Calculations on the (100) facet of Zr2Ti3Ge4 [P21/c] (13.0 Å film) with HSE06 hybrid DFT yield a theoretical E_gap of 0.00 eV. Calculations on the (11-20) surface of CsNaCd2Sb2 [P-3m1] (4.8 Å film) with HSE06 hybrid DFT yield a theoretical E_gap of 1.33 eV. With r2SCAN+D4+SOC, we obtain for the (10-10) facet of CsIBr2 [R-3m] (11.1 Å film) a theoretical E_gap of 2.03 eV. With GW (G₀W₀@r2SCAN), we obtain for GaAl2P3 [Cc] a theoretical E_gap of 2.51 eV. Calculations on the (110) facet of FeCoNi [P4/mmm] (6.9 Å film) with r2SCAN meta-GGA yield a theoretical E_gap of 0.00 eV. With HSE06 hybrid DFT, we obtain for the (010) facet of Nb2Ni2GeSi [Pmc21] (7.1 Å film) a theoretical E_gap of 0.00 eV. With r2SCAN meta-GGA, we obtain for InAl3P2As2 [Cm] a theoretical E_gap of 1.83 eV. Calculations on the (110) facet of Y2PtAg [P4/mmm] (7.4 Å film) with SCAN+rVV10 yield a theoretical E_gap of 0.00 eV. With HSE06 hybrid DFT, we obtain for CrPd3 [Pm-3m] a theoretical E_gap of 0.00 eV. With HSE06 hybrid DFT, we obtain for the (010) surface of La5YIn6 [Immm] (7.7 Å film) a theoretical E_gap of 0.00 eV. Calculations on CuBiSF2 [Cmcm] with HISS+SOC yield a theoretical E_gap of 3.15 eV. Calculations on the (11-20) surface of Sr3NBi [P63/mmc] (7.2 Å film) with HSE06 hybrid DFT yield a theoretical E_gap of 0.16 eV. Measurements on bulk Sr3NBi (Pm-3m) find a band gap of 0.89 eV (powder, diffuse reflectance).